crystal & symmetry & case & method & remark & result & measured \\
\hline
α-zirconium monosilicide & - & -1.5% (001) biaxial strain & GGA-PBEsol & - & lattice constant a 6.841 Å; lattice constant b 3.715 Å; lattice constant c 5.320 Å; density 5.862 g/cm³; mean distance to the nearest neighbour 2.559 Å; shortest distance from Si to its first shell of neighbours 2.434 Å & ZrSi (Pnma): a = 6.993, b = 3.784, c = 5.3 Å (powder, Debye-Scherrer XRD, on the paper's own axes); unstrained ZrSi (B27 orthorhombic, Pnma): density 5.56 g/cm³ \\
trigonal TiSnS$_4$ & P-3m1 & +2.4% (0001) biaxial strain & LDA & - & energy relative to the unstrained cell 11.45 meV/atom; mean in-plane stress, positive in tension 3.742 GPa & - \\
orthorhombic Cd$_2$Zn$_2$S$_3$Se & Pmm2 & - & PBE+D3 & - & computed smallest direct gap 1.293 eV & - \\
hexagonal WHfS$_2$Te$_2$ & P-6m2 & lattice fixed to that of WMoS$_2$Te$_2$ & PBE+D3(BJ) & - & mean distance to the nearest neighbour 2.607 Å; mean distance from the Hf site to its 6 nearest neighbours 2.504 Å & - \\
tetragonal MnFeCo$_2$ & P4/mmm & - & MEAM (force field) & - & volume 11.5 Å³/atom & - \\
rhombohedral MoVC$_2$ & R-3m & - & GGA-PBEsol & - & formation energy -0.24 eV/atom & - \\
monoclinic In$_6$Se$_7$ & P2$_1$/m & -0.8% [010] uniaxial strain & GGA-PBEsol & - & volume 25.2 Å³/atom & unstrained In6Se7 (P21): volume 25.55 Å³/atom (diffraction) \\
BiSb$_5$Se$_2$Te$_7$ & - & 2D slab & LAK & doubtful & ionization potential 5.17 eV & - \\
orthorhombic KLiMn$_2$O$_4$ & Pmm2 & - & SevenNet-0 (machine-learned potential) & - & volume 12.6 Å³/atom & - \\
Ga4PN3 & P-43m & on the lattice of Ga4AsN3 & GGA-PBEsol & - & computed band gap 0.00 eV & - \\
Ba₂NdIn & Fm-3m, #225 & fixed Sr₂NdIn cell & GGA-PBE & - & mean distance to the nearest neighbour 3.666 Å; mean distance from the Ba site to its 8 nearest neighbours 3.666 Å & - \\
tetragonal BaMg$_4$Si$_3$ & P4/mmm & - & r2SCAN+rVV10 & - & volume 22.7 Å³/atom & volume 22.90 Å³/atom (293 K, diffraction) \\
tetragonal PbSnSeTe & P4/mmm & +1% [110] uniaxial strain & GGA-PBEsol & - & energy relative to the unstrained cell 1.172 meV/atom; uniaxial stress, positive in tension 1.247 GPa & - \\
inverse spinel magnesium gallate & Imma & -2.4% [010] uniaxial strain & GFN1-xTB (tight binding) & - & energy relative to the unstrained cell 2.899 meV/atom; uniaxial stress, positive in tension -3.750 GPa & - \\
orthorhombic TiTa & Cmmm & - & GGA-PBE & - & density of states within about 0.2 eV of the Fermi level 1.821 states/eV per atom; mean Fermi velocity 3.463 10⁵ m/s; energy relative to the P-6m2 structure -84.35 meV/atom & - \\
cubic In$_4$As$_3$P & P-43m & - & PBE+D3 & - & volume 28.4 Å³/atom & - \\
tetragonal Ba$_2$TiSnO$_6$ & P4/mmm & +4.5% (001) biaxial strain & LDA & - & computed band gap 1.09 eV & - \\
calcite-type CoCO₃ & - & fixed MnCO₃ cell & GGA-PBE & - & computed band gap 0.63 eV & - \\
monoclinic Sc$_4$Se$_3$Te$_3$ & Cm & - & LDA & - & volume 22.9 Å³/atom & - \\
trigonal InGaSeTe & P3m1 & strained +3.6% in shear between [11-20] and [1-100] & PBE+D3(BJ) & - & energy relative to the unstrained cell 2.867 meV/atom; shear stress 0.863 GPa & - \\
cubic ScAg$_2$Cd & Fm-3m & - & GGA-PBE & - & volume 19.5 Å³/atom & - \\
orthorhombic Ca$_5$Ni$_2$Sb$_6$ & Pbam & - & GGA-PBE & - & formation energy -0.64 eV/atom & - \\
CaNb2O6 & P42/mnm & -3.6% biaxial strain in the (001) plane, other dimensions held & r²SCAN & - & hole mass (harmonic mean over directions) 2.146 m_e; mean in-plane stress, positive in tension -16.79 GPa & - \\
orthorhombic BaSrZr$_2$O$_6$ & Cmmm & - & GGA-PBEsol & - & volume 14.3 Å³/atom & - \\
trigonal Cd$_3$S$_2$Te & P3m1 & - & Stillinger-Weber (force field) & - & lowest optical phonon at the zone centre (negative if imaginary) 58.51 cm⁻¹ & - \\
monoclinic HfNiSi$_4$ & P2/c & P = 9 GPa & GGA-PBE & - & computed band gap 0.00 eV & - \\
tetragonal Au$_2$Cu$_2$InSn & I4mm & - & r²SCAN & - & formation energy -0.11 eV/atom & - \\
MgZn2S2Se & P3m1 & +1.5% biaxial strain in the (0001) plane & GGA-PBE & without LO-TO splitting & highest zone-center phonon 338 cm-1 & - \\
orthorhombic Ga$_3$PAsSb & Imm2 & +1% equibiaxial strain in (001), other strain components zero & GGA-PBEsol & - & mean distance to the nearest neighbour 2.472 Å; shortest distance from Ga to its first shell of neighbours 2.424 Å; longest distance from Ga to its first shell of neighbours 2.605 Å & - \\
trigonal MoWAl$_2$N$_4$ & P3m1 & +0.75% [0001] uniaxial strain & SevenNet-0 (machine-learned potential) & - & energy relative to the unstrained cell 0.572 meV/atom; uniaxial stress, positive in tension 2.134 GPa & - \\
hexagonal hafnium silicate & P-6m2 & - & WC & doubtful: the pseudopotential, basis or grid may have caused an error & volume 23.3 Å³/atom & HfSiO4 (I41/amd): volume 10.73 Å³/atom (diffraction) \\
α-tantalum hemicarbide & P-3m1 & -1.5% (0001) biaxial strain & GGA-PBEsol & - & lattice constant a 3.051 Å; lattice constant c 4.967 Å; density 15.51 g/cm³; mean distance to the nearest neighbour 2.166 Å; shortest distance from Ta to its first shell of neighbours 2.166 Å; longest distance from Ta to its first shell of neighbours 2.166 Å & unstrained Ta2C (Mo2C type, pseudohexagonal, P-3m1): a = 3.104, c = 4.941 Å; unstrained Ta2C (P-3m1): density 15 g/cm³ \\